First-principles data

When MnAgTl2Te4 in I-42m is calculated with r²SCAN, the C13 is 29.42 GPa, the C33 is 35.31 GPa, the C44 is 13.57 GPa, the largest local magnetic moment (spin contribution) is 4.367 μ_B, the Hill-averaged Poisson ratio is 0.383 and the longitudinal sound speed in the polycrystalline material is 2.651 km/s.
We ran r²SCAN on Y₆N₅F in C2/m, #12 (biaxially strained by +2% in the (001) plane, cell otherwise fixed) and found that its mean density of states in a window of roughly ±0.4 eV centred on EF is 0.214 states/eV per atom, its elastic strain energy is 12.33 meV per atom and its average in-plane normal stress (+ tensile, − compressive) is 6.691 GPa.
We ran revTPSS on PdTiGe in F4̄3m, #216 and found that its cell volume per atom is 17.1 Å^3/atom. Experimentally, PdTiGe (P-62m) has a volume of 15.52 Å³/atom (293 K, diffraction).
We ran PBEsol on CoPd₂ZrSi₄ in Pm, #6 and found that its mean density of states in a window of roughly ±0.2 eV centred on EF is 0.359 states/eV per atom.
We ran HISS on C₄H₅BrClN₃ in P1̄, #2 (at 1.5 GPa) and found that its calculated Eg is 3.68 eV.
When AlSBr in P21/m is calculated with LDA, the calculated Eg is 2.90 eV.
We ran optB88-vdW on Pt₂TaSe₃Te₃ in Cm, #8 and found that its mean density of states in a window of roughly ±0.2 eV centred on EF is 0.476 states/eV per atom.
We ran MACE-MPA-0 (machine-learned potential) on LaMnTiPb2 in I-4m2 (remark: not the ground state) and found that its cell volume per atom is 25.4 Å^3/atom.